DFT results

1. Y5TeSe5 in C2/m: OFR2 mean density of states in a window of roughly ±0.4 eV centred on E_F 0.360 states/eV per atom
2. chalcopyrite CuBSe2, Fe_{Cu}, 1/8 substitution: DFT-HSE06 calculated largest spacing between adjacent energy levels near the Fermi level 2.019 eV, calculated energy gap between occupied and unoccupied states 2.019 eV, total magnetic moment per cell 3 μB, highest spin moment of any atom 2.767 μB
3. Si2CGe in Cm, Ge_{Si}^{0} (site 8 of 8), supercell size: 48 atoms: GFN1-xTB (tight binding) mean density of states in a window of roughly ±0.4 eV centred on E_F 0.121 states/eV per atom
4. Zr2Pt2Ga(100) surface in C2/c, 13.3-Å-thick slab: DFT-PBEsol mean density of states in a window of roughly ±0.2 eV centred on E_F 0.783 states/eV per atom
5. Mn3Fe3Pt2Ni4 in P2/m: DFT-r2SCAN mean density of states in a window of roughly ±0.4 eV centred on E_F 0.567 states/eV per atom, spin polarization near the Fermi level -29.78 %, highest spin moment of any atom 3.696 μB
6. Y3NbO7 in C2221, V_{Nb}^{0}, 44-atom host supercell, chemical potentials taken from the elemental phases: WC (remark: doubtful: it includes the strain energy of another functional's geometry) E_form 15.93 eV
7. beta-CuCNS in P63mc, Bi_{S}, 1/8 substitution: r2SCAN+D3(BJ)-ATM (remark: doubtful) total magnetic moment per cell 0.113 μB, highest spin moment of any atom 0.013 μB
8. Cs2NpBr6 in Fm-3m: HLE17 (remark: doubtful: the cells may be in different spin or electronic states, so their differences needn't come from the stated change) calculated largest spacing between adjacent energy levels near the Fermi level 0.663 eV, calculated energy gap between occupied and unoccupied states 0.000 eV
9. LaAu9Zn3 in P-1, neutral La-on-Au antisite (12-fold site), 26-atom cell: DFT-HSE06 mean density of states in a window of roughly ±0.4 eV centred on E_F 0.305 states/eV per atom
10. HfTaSe2Te2 in P-1, neutral Se-on-Te antisite (next to 1 Hf and 2 Ta), 24-atom cell: rVV10 (remark: doubtful: it relaxed to a cell whose proportions differ from the given one's by over 8%) mean density of states in a window of roughly ±0.4 eV centred on E_F 0.493 states/eV per atom
11. LuCu2O4 in I41/a, V_{Lu}^{0}, supercell size: 28 atoms: DFT-PBEsol mean density of states in a window of roughly ±0.4 eV centred on E_F 0.338 states/eV per atom, total magnetic moment per cell 0.000 μB, highest spin moment of any atom 0.000 μB
12. ZrCuGe in I4/mmm, Ga_{Ge}, 10% Ga doping: HISS mean density of states in a window of roughly ±0.4 eV centred on E_F 0.256 states/eV per atom
13. wakefieldite (YVO4), P_{V}, 1/6 substitution: DFT-HSE06 calculated largest spacing between adjacent energy levels near the Fermi level 4.473 eV, calculated energy gap between occupied and unoccupied states 4.473 eV; vs measured: undoped YVO4 (zircon, I41/amd): band gap = 3.8 eV (single crystal, optical absorption and reflectance)
14. SrMn2F6 in C2/m, (010) surface, 8.1 Å film: DFT-HSE06 (remark: not the ground state) surface energy 0.40 J/m^2
15. Sc5Pd4Au in P4/mmm, (101) surface, 12.8 Å film: r2SCAN+SOC work function φ 3.68 eV
16. YRuSn2 in Cmcm: PET-OMat-S (machine-learned potential) K_0 94 GPa
17. Rh4Ni3Ge(100) surface in I4/mmm, 7.6-Å-thick slab: DFT-PBEsol mean density of states in a window of roughly ±0.2 eV centred on E_F 1.595 states/eV per atom, spin polarization near the Fermi level -17.08 %, highest spin moment of any atom 0.504 μB
18. Sr2Ag in I4/mcm: DFT-PBEsol mean atomic volume 36.1 Å^3/atom
19. MnS2O6F2 in P-3, sheet, 2 layers: rVV10 net magnetic moment μ 0.45 μB/atom
20. BaCaGeS4 in P21/m, N_{S} (site 1 of 3), 1/16 substitution: DFT-PBEsol ΔE_sub 3.32 eV
21. MnIn2GeO6 in R3, neutral In-on-Mn antisite, 40-atom cell: HISS (remark: doubtful: the moment doesn't fit the electron count, so bands are partly filled on this k-mesh) calculated largest spacing between adjacent energy levels near the Fermi level 2.499 eV, calculated energy gap between occupied and unoccupied states 0.000 eV, total magnetic moment per cell 15 μB, highest spin moment of any atom 4.358 μB
22. ZnAl2O4 spinel in Fd-3m, Hf substituting for Al, 1 in 16: DFT-r2SCAN unit cell dimension a 8.156 angstrom, doped-site bond distance d_avg, averaged over the 6 nearest neighbours 2.086 angstrom, relative variation of the volume per atom 2.855 %
23. K2CdSn in Cmcm: DFT-r2SCAN calculated energy gap between occupied and unoccupied states 0.159 eV
24. Hf4TaNbSe6Te6 in P1: DFT-r2SCAN calculated bandgap energy 0.00 eV
25. MgSi2O5(001) surface in Cmcm, 19.2-Å-thick slab: DFT-r2SCAN surface energy 0.91 J/m^2
26. CoAgCu2 in R3m: DFT-HSE06 (remark: doubtful: it includes the strain energy of another functional's geometry) E_f 0.15 eV atom⁻¹
27. Cd4Zn3S4Se3 in R3m, Zn_{i}^{0}, 42-atom host supercell, chemical potentials taken from the elemental phases: DFT (LDA) (remark: doubtful: it includes the strain energy of another functional's geometry) E_form 2.16 eV
28. Cu4Si2Te5Se in P1: PET-OMAD-S (machine-learned potential) modulus of rigidity (Hill average) 23.29 GPa, Young's modulus (Voigt–Reuss–Hill average) 61.90 GPa, maximum zone-centre phonon frequency ω_max of the modelled cell 351.8 cm^-1, energy of mixing ΔE_mix (reference states: Cu2SiSe3 and Cu2SiTe3, both in space group Cc) 15.39 meV/atom, Poisson's ratio ν_H in the Hill approximation 0.329, longitudinal wave velocity of the polycrystalline aggregate 3.979 km s⁻¹
29. Mg2Si in Fm-3m: SCAN median optical excitation energy 3.207 eV
30. PdAuIn(11-20) surface in R-3m, 6.6-Å-thick slab: DFT-PBEsol mean density of states in a window of roughly ±0.2 eV centred on E_F 0.352 states/eV per atom
31. V6Mo in R-3: DFT-PBEsol mean atomic volume 13.3 Å^3/atom
32. La5YAg4 in P4/mmm: HISS mean density of states in a window of roughly ±0.2 eV centred on E_F 0.735 states/eV per atom